Co₃O₅B (P2/m) | r²SCAN+U | highest magnetic moment on any atom: 2.58 μB | spontaneous magnetization: 0.42 T | energy change from FM to the most stable non-FM ordering: -15 meV per magnetic atom [experiment: Co3O5B (Pbam): ordered moment = 3.8 μB (for Co, the largest of four cobalt sites, at a low temperature, by neutron diffraction)]
Li₂Fe₂S₂O₈F₃ (P1), element: Li | r²SCAN+U | calculated E_g of the Li-free host: 1.10 eV
InOCl (Pmmn) | HSEsol | calculated E_g (direct): 4.42 eV | mass per unit volume: 4.51 g/cc | energy relative to competing phases: -12 meV per atom [experiment: density = 4.64 g/cm³]
PbCsBr₂Cl (Pnma) | PBEsol, Reuss's bound at 300 K | PBEsol Reuss bulk modulus K_R at 300 K: 19 GPa
KCu3Te2 (C2/m) | DFT-PBE | V/N: 24 Å3/atom [experiment: volume = 23.66 Å³/atom (diffraction)]
V₂ZrH₄ (I4₁/a) | DFT-r2SCAN | mass per unit volume: 5.64 g/cc | energy relative to competing phases: 38 meV per atom | atomisation energy per atom: 3.86 eV/atom | N(E_F): 0.47 per eV per atom
Mg4Mn5(AsO4)6 (P21/c), element: Mg | DFT-r2SCAN | hull distance of the fully Mg-depleted structure: 86 meV per atom
NaPF₆ (R-3) | DFT-r2SCAN | mass per unit volume: 2.77 g/cc | atomisation energy per atom: 4.18 eV/atom [experiment: NaPF6 (Fm-3m): density = 2.369 g/cm³ (298 K)]